We ran LDA on ordered In0.6Ga0.4As0.4Sb0.6 (space group No. 160) (remark: doubtful: it includes the strain energy of another functional's geometry) and found that its enthalpy of formation is -0.09 eV per atom.
When B2 TiPt (space group Pm-3m) is calculated with r²SCAN+rVV10, the theoretical band gap is 0.00 eV.
We ran SOGGA on TiAg2Al (space group No. 225) (in the TiCu2Al lattice) and found that its stiffness matrix element C44 is 163.8 GPa and its νH is 0.399.
When TiPtSe2Te2 (space group No. 8) is calculated with rev-vdW-DF2, the cell volume per atom is 23.8 Å^3/atom.
When C4H4Cl2HgN2O (space group No. 14) (under 3 GPa) is calculated with HSE06+D3, the theoretical band gap is 3.79 eV.
We ran GGA-PBEsol on KAgHgS2 (space group No. 12) and found that its me* is 0.15 m_e.
When Mg2CoSn (space group P63/mmc) (+1% biaxial strain in the (0001) plane) is calculated with GGA-PBEsol, the D(E) averaged from about 0.2 eV below to about 0.2 eV above EF is 0.609 states/eV per atom, the E(ε) − E(0) is 2.623 meV/atom and the average of the two in-plane principal stresses (tension taken as positive) is 2.068 GPa.
We ran r²SCAN on Mg2Sc2Pt3 (space group R-3m) (+1.5% biaxial strain in the (0001) plane) and found that its unit-cell edge length a is 4.647 angstrom, its c is 21.16 angstrom, its density ρ is 9.110 g cm⁻³, its mean NN distance is 2.684 angstrom, its d_min(Pt–first shell) is 2.651 angstrom and its distance from platinum to the furthest atom in its first coordination sphere is 3.153 angstrom.
We ran r²SCAN on Sc6CoNi (space group No. 69) and found that its theoretical band gap is 0.00 eV.
When Fe4Ni3 (space group No. 139) ([001] axis strained uniaxially by -3.6%) is calculated with GGA-PBEsol, the max. atomic spin moment ms is 2.397 μ_B, the E(ε) − E(0) is 10.14 meV/atom and the stress along the uniaxial loading direction (positive for tension) is -7.516 GPa.
We ran HSE on GaSiGe2C3N (space group Pm) and found that its enthalpy of formation is 0.00 eV per atom.
We ran r²SCAN on TiCuB (space group No. 164) (biaxially strained by +3% in the (0001) plane) and found that its cell volume per atom is 12.0 Å^3/atom.
When Sc3Rh2Ag3 (space group No. 189) is calculated with SevenNet-l3i5 (machine-learned potential), the Hill shear modulus is 25.74 GPa, the Hill-averaged Young's modulus is 71.09 GPa, the stiffness matrix element C11 is 153.9 GPa, the stiffness matrix element C12 is 90.21 GPa, the stiffness matrix element C13 is 74.87 GPa and the stiffness matrix element C33 is 121.1 GPa.
We ran TASK on 1T-HfS2 (space group P-3m1) (-1% uniaxial strain along [0001]) and found that its theoretical band gap is 2.00 eV. Experimentally, unstrained HfS2 (1T, CdI2-type, P-3m1) has a band gap of 1.99 eV (300 K, optical absorption).
When NbSnTeS2Se (space group Cm) is calculated with rVV10, the D(E) averaged from about 0.4 eV below to about 0.4 eV above EF is 0.383 states/eV per atom.
When Ti6IrS2 (space group P-62m) is calculated with PET-OMat-S (machine-learned potential), the cell volume per atom is 15.3 Å^3/atom.
When phosphoric acid (H3PO4) (space group No. 8) (under 4 GPa) is calculated with r²SCAN+D4, the theoretical band gap is 6.85 eV.
When Ti5Ni3Pd3Al (space group Imm2) (at 3 GPa) is calculated with GGA-PBEsol, the D(E) averaged from about 0.4 eV below to about 0.4 eV above EF is 1.067 states/eV per atom.
We ran r²SCAN on In2ScB2N5 (space group No. 8) (in the In2AlB2N5 lattice) and found that its me* is 0.41 m_e.
When LiFeHfSnO6 (space group R3) (on the lattice of LiFeHfTiO6) is calculated with r²SCAN, the max. atomic spin moment ms is 4.047 μ_B.
When VBr2Cl (space group No. 40) is calculated with HSE, the net spin moment is 0.50 Bohr magnetons per atom.
We ran r²SCAN on trinickel phosphide (Ni3P) (space group No. 82) ([001] axis strained uniaxially by +2.4%) and found that its cell volume per atom is 10.7 Å^3/atom. When unstrained Ni3P (I-4) is measured, the volume is 10.98 Å³/atom (diffraction).
We ran PET-OMat-S (machine-learned potential) on Li2NbVSe4 (space group No. 187) and found that its Hill shear modulus is 39.66 GPa, its Hill-averaged Young's modulus is 98.30 GPa, its stiffness matrix element C11 is 128.3 GPa, its stiffness matrix element C12 is 45.28 GPa, its stiffness matrix element C13 is 30.39 GPa and its stiffness matrix element C33 is 103.1 GPa.
We ran rev-vdW-DF2 on SnSeTe (space group P3m1) and found that its enthalpy of formation is -0.19 eV per atom.